First-principles data

Crystal; Space group; Case; Functional; Remark; Result; lab value
NH3-assisted Si(NHSiH3)2(OH)-NHSiH3 + H2O reaction (aqueous Si–N cleavage, silicon nitride cluster model); -; associative attack at 1 molar etchant, with 3 more water molecules included explicitly; ωB97M-V/SMD//B3LYP-D4; this method missed its lab check; "ΔE_elec of the adduct intermediate Int3 vs. separated reactants -41.9 kJ/mol; E_elec rel. to isolated reactants (TS4, Si-N breaking) -37.1 kJ/mol; electronic energy of the post-reaction complex with respect to the separated reactants -74.2 kJ/mol"; -
single gas-phase pair of neutral Fe and Pd atoms; -; lowest-energy electronic solution found, vs. two non-interacting atoms; scalar-relativistic Hartree-Fock; not checked against measurements; "potential energy of interaction with the atoms 0.7 Å apart 556.3 eV; potential energy of interaction with the atoms 0.8 Å apart 320.1 eV; potential energy of interaction with the atoms 0.9 Å apart 193.0 eV; potential energy of interaction with the atoms 1 Å apart 120.5 eV; potential energy of interaction with the atoms 1.1 Å apart 77.65 eV; potential energy of interaction with the atoms 1.2 Å apart 51.70 eV"; -
diamond cubic Si; Fd-3m; interstitial vanadium (V, which isn't a vacancy), charge +1, spin 2, about D2d symmetry, nucleus: Si with 4 Si at 2.35 to 2.36 Å, 5.95 Å from the atom with the most spin, mean of 8 alike; r2SCAN on HSE06 geometries; the ground state is unsure; ∫(ρ↑ − ρ↓) dV over the atom's Voronoi cell 0.011 electrons; -
freestanding (111)-oriented Hf0.5Zr0.5O2 thin film 8 cation layers thick, cut from the ferroelectric orthorhombic Pca2_1 phase; -; P_s along c, interleaved Hf and Zr atomic layers, nothing adsorbed; one-shot HSE06 on r2SCAN+rVV10 orbitals and geometries; "not checked against measurements; the k-mesh can miss a band edge"; "χ (bulk CBM, P⁺ surface) 0.72 eV; electron affinity E_vac − E_C (bulk E_C, surface with negative bound polarization charge) 3.83 eV"; -
amorphous In-Ga-Zn oxide (In:Ga:Zn = 10:1:1); -; O atom (bonded to 3 In and 1 Zn at 1.92 to 2.19 Å), defect-free, quenched sample 4; LAK on r2SCAN geometries; "such values missed their lab check; a learned potential made the glass; the sign means little, as η is near 1"; C_Q(¹⁷O) 2.43 MHz; -
a shorted capacitor of polar (Pca21) Hf0.5Zr0.5O2 (001) between Ta-ended TaC(111) electrodes; -; 8 cation planes thick, ordered alloy, rock-salt TaC strained to fit the film, abrupt single-domain model, polarization counted from cubic fluorite, planes counted from the interface that the polarization points away from; r2SCAN+rVV10; not checked against measurements; "LDOS at E_F (cation plane 1) 0.19 per eV per cation; LDOS at E_F (cation plane 2) 0.012 per eV per cation; LDOS at E_F (cation plane 3) 0.00080 per eV per cation; LDOS at E_F (cation plane 4) 7.7e-05 per eV per cation; LDOS at E_F (cation plane 5) 5.8e-05 per eV per cation; LDOS at E_F (cation plane 6) 0.00086 per eV per cation"; -
capture of a free electron by vapor-phase AlF3(C2H4) with dissociation to AlF3⁻ + C2H4; -; -; r2SCAN-D4//ωB97X-D3(BJ); not checked against measurements; thermodynamic energy threshold E_thr at 0 K -0.31 eV; -
asymmetric 48.2° grain boundary (5 -7 1)/(-1 -1 1) (Σ15) in bcc Mo; -; -; PBEsol + Landauer transport; the same calculation in r2SCAN missed its lab check; "area-normalized resistance 0.936 fΩ m²; R̄ (incident from (5 -7 1) grain) 53.2 %; R̄ (incident from (-1 -1 1) grain) 54.1 %; specific Landauer conductance (per unit area) 0.5734 ×10¹⁵ S/m²"; -
single gas-phase pair of neutral Li and Fe atoms; -; lowest-energy electronic solution found, vs. two non-interacting atoms; scalar-relativistic PBE0; not checked against measurements; "potential energy of interaction with the atoms 0.7 Å apart 62.25 eV; potential energy of interaction with the atoms 0.8 Å apart 36.92 eV; potential energy of interaction with the atoms 0.9 Å apart 22.26 eV; potential energy of interaction with the atoms 1 Å apart 14.00 eV; potential energy of interaction with the atoms 1.1 Å apart 8.881 eV; potential energy of interaction with the atoms 1.2 Å apart 5.800 eV"; -
amorphous InGaZnO4; -; "O atom (bonded to 2 In, 1 Ga and 1 Zn; 2.62 Å from the defect) at interstitial H (charge -1; as a hydroxyl; nearest metals Zn at 2.4 Å, Ga at 2.4 Å, Zn at 2.5 Å, In at 2.7 Å and In at 2.8 Å)"; HSE06 on r2SCAN geometries; "such values missed their lab check; a learned potential made the glass; metals trap two of the electrons, and in HSE06 such forms are almost never as stable as charge +1"; C_Q(¹⁷O) 2.86 MHz; -
BN(1L)/In2Te3(1L) stack (polar In2Te3, α-In2Se3 prototype); -; √3×√3 on 1×1 cells, rotated by 30°, the polar layer strained to fit, the polar layer's dipole towards BN, which lies on its fourfold side; HSE06-D3(BJ) on r2SCAN+rVV10 geometries; not checked against measurements; voltage of the top-side vacuum with respect to the bottom-side vacuum 1.203 V; -
P_Ni substitutional defect 3.8 Å beneath the Ni-terminated (100) surface of δ-Ni2Si; -; lattice parameters b < a < c, P moves off the lattice site on relaxation; BEEF-vdW on rescaled rev-vdW-DF2 geometries; "the same calculation in rev-vdW-DF2 missed its lab check on pure metals; the clean slab may be magnetic"; reaction energy for substituting P for Ni, consuming PH3(g) and releasing 3/2 H2(g) and ferromagnetic Ni(s) 0.84 eV; -
amorphous Ga2O3; -; "O atom (bonded to 3 Ga; 3.83 Å from the defect) at an O vacancy (charge +2; the missing O was bonded to 4 Ga; nearest metals Ga at 2.1 Å, Ga at 2.2 Å, Ga at 2.3 Å, Ga at 2.4 Å and Ga at 3.3 Å)"; HSE06 on r2SCAN geometries; "such values missed their lab check; a learned potential made the glass"; C_Q(¹⁷O) 5.70 MHz; -
SrNiGe2; Cmcm; unit cell chosen so that c < a < b; r²SCAN; -; "a 4.406 angstrom; b lattice parameter 17.157 angstrom; length of lattice vector c 4.176 angstrom"; a = 4.429, b = 17.42, c = 4.2 Å (single crystal, single-crystal X-ray diffraction, on the paper's own axes)
β-silicon nitride; -; substitutional germanium on the nitrogen site (GeN), charge 0, spin 1/2, on the N site with 3 Si at a mean 1.73 Å, about C3h symmetry, nucleus: Si with 3 N at 1.71 to 1.73 Å and 1 Ge at 2.14 Å, 2.14 Å from the atom with the most spin, mean of 3 alike; HSE06; "this charge is never the stable one; the isotropic part lacks core polarization"; "²⁹Si principal hyperfine coupling constant (smallest in magnitude) 29.1 MHz; ²⁹Si hyperfine parameter A_2 (principal values ordered by magnitude) 32.2 MHz; ²⁹Si HF tensor principal value A_ii (largest in magnitude) 36.1 MHz"; -
niobium (Nb); Im-3m; O–vacancy complex; r2SCAN+rVV10 on rescaled r2SCAN geometries; not checked against measurements; "log₁₀ c_v for 50% O trapping at 100 °C (c_v in vacancies per host atom) -10.8; log₁₀ c_v for 50% O trapping at 400 °C (c_v in vacancies per host atom) -6.1; log₁₀ c_v for 50% O trapping at 800 °C (c_v in vacancies per host atom) -3.9"; -
gas-phase reaction Al(CH3CH(CH3)O)(CH3)2 + B(OH)(OSiH3)2 → Al(OB(OSiH3)2)(CH3CH(CH3)O)(CH3) + CH4; -; "second reactant: a molecular model of boron's hydroxyl; surface modeled: silica"; PW6B95-D3(BJ)//ωB97X-D3(BJ); "not checked against measurements; the new group bends back onto the metal, which a surface may not allow"; heat of reaction ΔH at 298 K -178.0 kJ/mol; -
gas-phase reaction HfCl3(NiPr2) → HfCl3(NHiPr) + propene; -; -; PBE0-D3(BJ); not checked against measurements; "heat of reaction at 298 K (ΔH, negative if exothermic) 85.6 kJ/mol; ΔS(298 K, 1 bar) for the reaction 197 J/(mol K)"; -
bare TiN(100); -; "reaction RuCp2 → C10H9Ru* + H* (by C-H scission, on the surface's metal atoms; RuCp2 = bis(cyclopentadienyl)ruthenium) at a full inhibitor layer of aniline (bound by aniline → C6H6N* + ½ H2; 4.5 per nm²), 1.78 nm² cell"; optB88-vdW//r2SCAN+rVV10; "not checked against measurements; from a constrained structure, not a true saddle; its electronic state is in doubt"; activation energy from the adsorbed state 3.82 eV; -
gas-phase dissociation SiCl2(OMe2) → SiCl(OMe2) + Cl; -; -; CCSD(T)//ωB97X-D3(BJ); not checked against measurements; ΔE_diss(0 K) 4.41 eV; -
Mo_Ta substitutional defect in amorphous Ni50Ta50; -; mean across local environments, one per site; r²SCAN; a learned potential made the glass; "Mo Bader charge -0.15 e; V_Bader(Mo) 16.4 Å³; local moment on the Mo atom 0.0 Bohr magnetons; d_min(Mo–X), X = any neighbouring atom 2.49 angstrom"; -
cubic indium oxide; -; fluorine–magnesium defect pair (FO–MgIn), 0 charge state, on the 6-fold coordinated In site (In–O = 2.18 Å); r²SCAN; -; "O Bader charge (one atom, 3.3 Å from the defect center) -1.28 e; O Bader charge (one atom, 3.4 Å from the defect center) -1.28 e; O Bader charge (one atom, 3.5 Å from the defect center) -1.28 e; O Bader charge (one atom, 3.6 Å from the defect center) -1.28 e; mean Bader charge on 2 In atoms at 4.1 Å from the defect centre 1.92 e"; -
a-InGaZnO (In:Ga:Zn = 4:1:1); -; "In atom (with a share of the trapped electrons; neighbours O at 2.02, 2.14 and 2.19 Å; nearest metal Ga at 2.77 Å; 2.6 Å from the defect) at interstitial H (charge -1; as a hydroxyl; nearest metals In at 2.6 Å, In at 2.6 Å, Zn at 2.7 Å, In at 2.8 Å and In at 2.8 Å)"; r2SCAN ΔSCF; "not checked against measurements; a learned potential made the glass; metals trap two of the electrons, and in HSE06 such forms are almost never as stable as charge +1; without the cell's charged background, about 0.2 eV higher per unit of positive charge"; core-electron binding energy shift ΔCEBE of In 3d from the In mean in the defect-free film -0.34 eV; -
rutile germanium dioxide; P4_2/mnm; substitutional zinc on the germanium site (ZnGe), lowest-energy structure taken separately for each charge; HSE06; "the supercell may bias an open shell's anisotropy; not checked against measurements"; "biaxial strain coefficient of the formation energy, (001) plane, tensile strain positive, charge state q = 0 -166 meV/%; slope of defect formation energy vs. axial tensile strain, uniaxial stress in the [100] direction, q = 0 -46 meV/%"; -
F at the fcc Ir Σ7 (321)[-111] symmetric tilt GB; -; 1 solute atom per 0.83 nm²; r²SCAN; this method missed its lab check; minimum segregation energy over all sites, relative to a substitutional site in bulk Ir (negative if bound) -1.66 eV; -
baddeleyite-type hafnium oxide; -; substitutional iron on the hafnium site (FeHf), charge -1, spin 5/2, about C1 symmetry, nucleus: Fe with 6 O at 1.96 to 2.30 Å, part of the defect and with the most spin; r2SCAN on HSE06 geometries; -; ∫(ρ↑ − ρ↓) dV over the atom's Voronoi cell 4.196 electrons; -
gaseous InCl2(OMe2); -; name: dichloro(dimethyl ether)indium; ωB97M-V//ωB97X-D3(BJ); not checked against measurements; IE_ad 6.90 eV; -
one Bi atom on free-standing monolayer 1T-PtS2 with one S vacancy in the upper face; -; where it lands from below; r2SCAN+rVV10; this method missed its lab check; height above the mid-plane of the sheet -2.58 angstrom; -
aqueous oxidation of the Si-Si bond of SiH(OSiH3)2-SiH3 (a cluster model of silicon's native oxide) by HO2⁻; -; stepwise oxidation mechanism, 3 additional explicit waters, etchant concentration 1 mol/L; B3LYP-D4/C-PCM; this method missed its lab check; ΔG at 25 °C from the lower to the upper of the two points defining the ωB97M-V barrier 18.2 kJ/mol; -
amorphous SiO2 containing one OH for every six silicon atoms (simulated as Si36O75H6); -; reaction Si-OH + NH3 → Si-NH2 + H2O of one molecule with one Si-OH bond, for a representative 1.61 Å bond between the Si under attack (bound to 4 O) and the leaving-group O (bound to 1 H and 1 Si, bond angle 125°); r2SCAN on r2SCAN+rVV10 geometries; "the same calculation in r2SCAN+rVV10 missed its lab check on reaction energies; the glass is a bond-switching model"; E(reacted glass) + E(gas-phase by-product) − E(pristine glass) − E(gas-phase reactant) 0.56 eV; -
α-germanium; -; chromium on a lattice site (CrGe); DD-RSH-CAM; "an unsure finite-size correction; spin-orbit coupling matters here, and is left out; less sure for a partly filled d or f shell; a charge may not be stable; this method missed its lab check"; "(-/2-) level relative to the valence band maximum 0.68 eV; (-/2-) level's depth below the conduction band minimum 0.04 eV"; Ge (Fd-3m): defect level above the valence band = 0.12 eV (for Cr, double acceptor, second ionization), defect level below the conduction band = 0.364 eV (single crystal, for Cr, substitutional, acceptor, 2-/3-, apparent activation energy, DLTS)
acid dissociation equilibrium [Cr(NH3)4(H2O)2]³⁺ ⇌ [Cr(NH3)4(OH)(H2O)]²⁺ + H⁺ in water; -; -; PBE0-D3(BJ)/SMD//B3LYP-D4 with 12 explicit outer waters; "the same calculation in ωB97M-V/SMD missed its lab check; the method's mean absolute error on like measurements is 2.2 log units"; negative base-10 logarithm of the acid dissociation constant at 25 °C 1.4; -